Simulation summary

Task: estimate the RPBE result for LaYLu2O6 in P4/mmm.
Answer: E_form -2.89 eV/atom

Q: What does DFT (PBE) give for NbSiC2 in P-3m1 (remark: doubtful: it includes the strain energy of another functional's geometry)?
A: The E_form is 0.13 eV/atom.

Task: estimate the HSE06@PBE result for InGa3O6 in R3, no. 146 (+1.5% uniaxial deformation along [0001]).
Answer: calculated band gap 3.73 eV
When (In0.25Ga0.75)2O3 (alloy) is measured, the band gap is 4.55 eV (film).

Task: estimate the DFT (PBE) result for HfO2 in Pca2_1, no. 29.
Answer: atomic volume 11.3 Å³ per atom
Experimentally, HfO2 (P21/c) has a volume of 11.53 Å³/atom (diffraction).